First-principles data

At the LAK level, lead zirconate (Amm2) shows a volume of 15.1 Å³/atom. In the lab, PbZrO3 (Amm2) shows a volume of 14.36 Å³/atom (diffraction).

According to DFT-PBEsol, HfSnO4 (Pnc2) has a volume of 12.0 Å³/atom.

According to PET-OMat-S (machine-learned potential), ScTaFe3Pt3 (P-4m2) (biaxial ε∥ = -1%, (001) plane) has a volume of 14.5 Å³/atom.

At the DFT-PBE level, TlIn (Imma) shows a volume of 28.9 Å³/atom.

According to MACE-MPA-0 (machine-learned potential), Y3Sc2GaN6 (P3m1) (biaxial ε∥ = -1.6%, (11-20) plane) has a volume of 12.5 Å³/atom.

According to DFT-r2SCAN, ordered CsTa0.5Nb0.5O3 (P4/mmm) has a volume of 13.9 Å³/atom.

According to DFT-PBEsol, NbP2O6 (Pbca) has a volume of 13.0 Å³/atom.

At the MACE-MPA-0 (machine-learned potential) level, ordered Cs0.75Rb0.25Cl0.25I0.75 (R-3m) shows a volume of 46.4 Å³/atom.

At the PET-MAD-S 1.6+D3(BJ) (machine-learned potential) level, B3 aluminum phosphide shows a volume of 20.2 Å³/atom.

At the DFT (LDA) level, NbAlN2 (P-3m1) (-1.2% biaxial strain in the (0001) plane) shows a volume of 9.2 Å³/atom.

At the rigid-ion Morse (force field) level, ordered Ni2Si0.5Ge0.5O4 (F-43m) shows a volume of 9.8 Å³/atom.

According to GFN1-xTB (tight binding), MoSSe (P-6m2) (at 2 GPa) (remark: doubtful: it relaxed to a cell whose proportions differ from the given one's by over 8%) has a volume of 18.3 Å³/atom.

According to DFT-PBEsol, tetragonal zirconia (+1% strain applied along the [001] axis) has a volume of 11.2 Å³/atom. Experiment gives unstrained ZrO2 (P42/nmc) a volume of 11.13 Å³/atom (diffraction).

At the WC level, Ge2N2O (Cc) (+1% strain applied along the [010] axis) shows a volume of 13.4 Å³/atom. As measured, unstrained Ge2N2O (Cmc21) has a volume of 13.68 Å³/atom (diffraction).

According to DFT-PBE, cesium hexafluorobismuthate (R-3) has a volume of 20.8 Å³/atom. In experiments on it, the volume is 18.78 Å³/atom (diffraction).

At the PBE+U level, CdCr4O9 (P4/n) shows a volume of 12.5 Å³/atom.

According to DFT-PBE, LaLuO2S (P3m1) has a volume of 21.9 Å³/atom.

According to DFT (LDA), rock-salt ScN (Fm-3m) has a volume of 10.8 Å³/atom. Measurements on it find a volume of 10.94 Å³/atom (diffraction).

At the DFT-PBE level, tantalum carbide (P3m1) (at 4.5 GPa) shows a volume of 13.8 Å³/atom. As measured, TaC (Fm-3m) at ambient pressure has a volume of 11.04 Å³/atom (diffraction).

According to DFT-PBE, SnWO5 (Pm) (-3.6% uniaxial strain along [001]) has a volume of 13.7 Å³/atom.

At the DFT-PBE level, α-Sn (Fd-3m) (at 2 GPa) shows a volume of 34.8 Å³/atom. As measured, Sn (Fd-3m) at ambient pressure has a volume of 34.19 Å³/atom (diffraction).

At the PET-OMat-S (machine-learned potential) level, BiSmCuO4 (I4mm) (+0.8% uniaxial strain along [100]) shows a volume of 14.0 Å³/atom.

According to PET-OMat-S (machine-learned potential), DyCo2Si2 (I4/mmm) has a volume of 14.6 Å³/atom. Measurements on it find a volume of 15.10 Å³/atom (diffraction).

According to MACE-MPA-0 (machine-learned potential), Hf2TiVO8 (P2) (+2.4% strain applied along the [010] axis) has a volume of 13.0 Å³/atom.